DFT results

Task: estimate the PBEsol result for TaMo2S6 (P63/mcm).
Answer: logarithmic mean energy of the phonons that couple 21.5 meV, London penetration depth without defects 96 nm, coherence length without defects 1073 nm and product of λ and the phonons' mean square energy 285 meV²

Task: estimate the HSE06+D3 result for Li2 Mg2 S3 (R$\bar{3}$m).
Answer: computed least direct gap 5.09 eV, density 2.43 g/cm³ and energy above competing phases 18 meV/atom

Q: What does r²SCAN+rVV10 give for ordered Ge$_{0.5}$Si$_{0.5}$Se (P2$_1$/m)?
A: The bulk modulus is 30 GPa.

Q: What does r²SCAN+rVV10 give for RbInP (C2/m)?
A: The bulk modulus is 32 GPa.

Q: What does r²SCAN give for B2 Fe1 Mn2 Ni1 (Fmm2)?
A: The formation energy is -0.2 eV/atom.

Task: estimate the r²SCAN result for As1 Bi1 Zn1 (P4$_1$2$_1$2).
Answer: bulk modulus 45 GPa

Task: estimate the r²SCAN+U result for the Cu1 La3 O6(012) surface (P2/m).
Answer: surface energy 1.0 J/m2

Task: estimate the r²SCAN result for the Ga1 Li1 Pt1(10$\bar{1}$3) surface (P6$_3$/mmc).
Answer: work function 3.8 eV

Q: What does r²SCAN0 give for Hf2 O6 Rb1 Y1 (C2/m)?
A: The computed band gap is 6.9 eV.

Q: What does r²SCAN+rVV10 give for Co2 Hf2 Sn1 Te1 (P$\bar{4}$m2) (temperature: 300)?
A: The lattice thermal conductivity in its best direction at 300 K by the Boltzmann equation in r2SCAN is 18.25 W/(m K), the mean lattice thermal conductivity with one isotope of each element at 300 K by the Boltzmann equation in r2SCAN is 19.04 W/(m K), the share of the heat-carrying phonons' scattering that is by four-phonon collisions at 300 K by the Boltzmann equation in r2SCAN is 3.0 %, the free path beyond which half of the heat is carried at 300 K by the Boltzmann equation in r2SCAN is 52.0 nm, the lattice thermal conductivity along a at 300 K by the Boltzmann equation in r2SCAN is 18.25 W/(m K) and the lattice thermal conductivity along b at 300 K by the Boltzmann equation in r2SCAN is 18.25 W/(m K).

Task: estimate the G₀W₀@r²SCAN result for In1 Sn4 (P6/mmm).
Answer: lifetime of electrons at 2 eV by G0W0 12.0 fs, inelastic mean free path of electrons at 2 eV by G0W0 16.8 nm, inelastic mean free path of electrons at 5 eV by G0W0 3.4 nm, lifetime of holes at 2 eV by G0W0 7.6 fs and inelastic mean free path of holes at 2 eV by G0W0 8.7 nm

Q: What does HSE06 give for germanium monoselenide (Cmc2$_1$)?
A: The computed least direct gap is 1.35 eV.
As measured, GeSe (orthorhombic layered, Pnma) has a smallest direct gap of 1.21 eV (300 K, photoreflectance).

Q: What does r²SCAN+U give for the Bi1 Fe1 O6 Pb1 Ti1(01$\bar{1}$5) surface (R3)?
A: The surface energy is 0.9 J/m2.

Q: What does r²SCAN+U give for GaCrVO4F (C2/m)?
A: The volume is 12 Å³/atom.

Task: estimate the r²SCAN result for Ra3Pd2S (Cmmm).
Answer: formation energy -1.0 eV/atom

Q: What does r²SCAN give for I1 Mo3 Te3 (R$\bar{3}$)?
A: The root-mean-square Fermi velocity is 1.88 10⁵ m/s, the plasma frequency along a is 1.11 eV, the plasma frequency along b is 1.11 eV and the plasma frequency along c is 1.28 eV.

Task: estimate the r²SCAN+U result for B7 I1 O13 V3 (F$\bar{4}$3c).
Answer: bulk modulus 166 GPa

Q: What does r²SCAN give for lithium hydride (F$\bar{4}$3m)?
A: The density is 0.66 g/cm³, the energy above competing phases is 52 meV/atom and the cohesive energy is 2.37 eV/atom.
As measured, LiH (Fm-3m) has a cohesive energy of 112.5 kcal/mol (298 K). As measured, LiH (fcc, Fm-3m) has a density of 0.775 g/cm³.

Task: estimate the r²SCAN+rVV10 result for Au2SbAsTe2 (P21/c).
Answer: density 8.98 g/cm³, energy above competing phases 5 meV/atom and cohesive energy 3.16 eV/atom

Q: What does HSE06 give for As1 Ni1 Sc1 (F$\bar{4}$3m) (temperature: 300)?
A: The lattice thermal conductivity along c at 300 K by the Boltzmann equation in HSE06 is 17.21 W/(m K) and the rise in the lattice thermal conductivity in HSE06 at 300 K with one isotope of each element is 3.7 %.

Task: estimate the r²SCAN result for CoBO3 (C2/c).
Answer: lattice thermal conductivity in its best direction at 300 K by the Boltzmann equation in r2SCAN 87.72 W/(m K)

Q: What does Eliashberg theory (on r²SCAN's linear response, with PBEsol's spin-orbit correction) give for Mo2 Re1 W1 (Fm$\bar{3}$m) (spin-orbit: if heavy)?
A: The superconducting temperature by isotropic Eliashberg theory is 10.2 K, the superconducting temperature by anisotropic Eliashberg theory in r2SCAN, with any correction for spin-orbit coupling is 10.7 K, the electron-phonon coupling λ is 0.90, the logarithmic mean energy of the phonons that couple in r2SCAN, with any correction for spin-orbit coupling is 18.4 meV, the Sommerfeld coefficient γ in r2SCAN, with any correction for spin-orbit coupling is 14.11 mJ/(mol K²) and the London penetration depth without defects in r2SCAN, with any correction for spin-orbit coupling is 33 nm.

Q: What does r²SCAN+U give for samarium orthoferrite (R3c) (remark: 4f moments left out)?
A: The largest atomic moment is 3.91 μB, the magnetisation is 0.00 T and the lead of parallel spins over the best other order is -238 meV per magnetic atom.
In the lab, SmFeO3 (orthorhombically distorted perovskite, Pnma) shows a saturation magnetisation of 0.00839 T.

Q: What does HSE06 give for Mn2 N4 W1 Zn1 (I$\bar{4}$)?
A: The computed least direct gap is 2.80 eV, the density is 6.77 g/cm³ and the energy above competing phases is -57 meV/atom.